First-principles data

SrTiN2 [P4/nmm] | r2SCAN | calculated least direct gap 1.18 eV; vs lab value: band gap = 1.63 eV (polycrystal, optical absorption edge)
ZnB2O4 [R-3] | r2SCAN | energy of formation -2.27 eV/atom